Calculated properties

formula	symmetry	case	experimental value	functional	V/N [Å3/atom]
Sc2SiSe	I41/amd	-	-	HSE06	20.4
BaLa2ZnO5	I4/mcm	-	volume 15.38 Å³/atom (diffraction)	r2SCAN0	15.2
Hf₂TlC MAX phase	-	-	-	r2SCAN	17.8
Ag1 Cl18 K1 Nb6 Sr1	R3, rhombohedral	-	-	HSE06	24.6
Cd7 Hg16 Mg8 Pb1 S32	I4̄2m, tetragonal	-	-	HSEsol	24.4
S3 Tm4	R3̄m, rhombohedral	-	-	r2SCAN	21.8
BaPt3Cu2	P6/mmm	-	-	LDA	17.1
Ga5 Nb2	P4/mbm, tetragonal	-	-	r2SCAN	17.0
Tb2TeS2	Immm	-	-	r2SCAN+rVV10	30.1
Cd1 Cr2 S3 Se1	Imm2, orthorhombic	-	-	r2SCAN+rVV10	19.9
Cd23 Hg1 Mg8 Se32	P4̄2m, tetragonal	-	-	HSEsol	27.5
Bi2 S2 Se1	R3̄m, rhombohedral	-	-	HSE06	29.9
Bi4As2Se3	P-3m1	-	-	r2SCAN+D4	28.2
Ag40 Au15 Hg1	P1, triclinic	-	-	r2SCAN	17.4
1T-NbSe2	P-3m1	-	NbSe2 (P-6m2): volume 21.56 Å³/atom (diffraction)	r2SCAN+rVV10	22.0
La16 Mo7 O48 W1	Cm, monoclinic	-	-	HSE06	16.1
Sc2PtAs	P21/m	-	-	r2SCAN	19.1
Nb3 Sb1 Te3	P6₃/m, hexagonal	-	-	r2SCAN+rVV10	25.6
Ni2Zn3Ge	Fd-3m	-	-	r2SCAN	13.0
Ca23CuF48	Cmmm	-	-	HSE06	13.6
Cu2 Sn1 Zr1	P6₃/mmc, hexagonal	-	-	r2SCAN	16.8
Fe3Ni	P4/mmm	-	-	r2SCAN	11.6
Ba5 Ga4 Se10	C2, monoclinic	-	-	r2SCAN	30.4
hexagonal tantalum disilicide	-	spin-paired calculation	TaSi2 (P6422): volume 14.47 Å³/atom (diffraction)	r2SCAN	14.4